DFT results

compound, space group, theory, calculated band gap [eV], observed
Ag2InGaSe4, #82, hybrid DFT (HSE06), 1.18, "AgGa0.5In0.5Se2 (alloy, I-42d): band gap = 1.4 eV (optical transmission edge)"